Calculated properties

Crystal	Space group	System	Functional	Remark	Calculated direct gap Eg,dir [eV]	experiment
rhombohedral KNbO3	-	-	GW (G0W0@PBE)	-	4.586	-
ordered CdS0.5Se0.5	P-4m2	-	PBE0@PBE	-	2.356	-
GaYN2	R3m	-	PBE0@PBE	-	3.006	-
ScIn2AlO6	R3	-	B3LYP	-	5.004	-
CsCu2Cl3	Cmcm	-	HSEsol	-	3.581	CsCu2Cl3 (Cmcm): optical gap 4.33 eV (film, 90 K, optical absorption)
AlNbO4	P-4m2	-	hybrid DFT (HSE06)	-	3.473	-
WMoS3Te	P3m1	+3% biaxial strain in the (0001) plane, other dimensions held	DFT (r2SCAN)	doubtful: the gap is so narrow that the bands may be crossed or inverted	0.886	-
Bi2Sb2Te3Se3	-	sheet, -1.6% in-plane biaxial strain	HSE06@PBE	-	1.114	-